Calculated properties

Formula & Symmetry & System & Theory & Remark & Computed E$_{gap}$ [eV] & measured \\
\hline
rhombohedral Hf$_2$SnN (hafnium tin nitride) & R$\bar{3}$m & lattice fixed to that of Ti$_2$SnN & HSE06 & - & 0.00 & - \\
tetragonal intermetallic Sc$_2$NiAg & P4/mmm & - & HSE06 & - & 0.00 & - \\
tetragonal intermetallic Pt$_2$AuZn$_3$ & P4/mmm & at 4.5 GPa & HSE06 & - & 0.00 & - \\
trigonal ordered Mo$_{0.5}$W$_{0.5}$SiC$_2$ & P3m1 & - & AM05 & - & 0.00 & - \\
monoclinic CdSeTe$_2$Zn$_2$ & P2 & uniaxial strain ε = -1.2% along [010] & HSE06 & - & 0.96 & - \\
3C-CSi & - & (110) plane strained biaxially by +1.5% & HSE06 & - & 2.11 & unstrained CSi (3C, F-43m): band gap 2.2 eV (298 K) \\
tetragonal Li$_5$PS & P4/mmm & - & HSE06 & - & 2.15 & - \\
2H-AlCuO$_2$ & P6$_3$/mmc & at 8 GPa & TASK & - & 2.84 & - \\
rhombohedral AsBeCs$_2$PRb$_2$ & R3m & - & HSE06 & - & 1.45 & - \\
rhombohedral ordered Cd$_{0.25}$Zn$_{0.75}$O & R3m & (11$\bar{2}$0) plane strained biaxially by -1.6% & Hartree-Fock & - & 9.96 & Cd0.25Zn0.75O (alloy, P63mc): band gap 2.46 eV (film, near-band-edge luminescence) \\
rhombohedral intermetallic SrPtAuZn & R3m & lattice fixed to that of SrPtCuZn & PBEsol & - & 0.00 & - \\
trigonal ordered In$_{0.5}$Al$_{0.5}$Sb & P3m1 & - & GW (G₀W₀@PBEsol) & - & 0.92 & - \\
tetragonal intermetallic Hf$_3$Nb$_5$Ru$_4$ & I4/mmm & uniaxial strain ε = -1% along [001] & r2SCAN+D3(BJ)-ATM+SOC & - & 0.00 & - \\
orthorhombic ordered In$_{0.5}$Al$_{0.5}$P$_{0.5}$As$_{0.5}$ & Pmm2 & - & evGW0@r2SCAN & - & 1.74 & - \\
rhombohedral ordered MgS$_{0.5}$Se$_{0.5}$ & R$\bar{3}$m & (0001) plane strained biaxially by +1% & HSE06 & - & 2.92 & - \\
Sr2LaFeO6 & Fm-3m & - & r2SCANh & not the ground state & 1.97 & - \\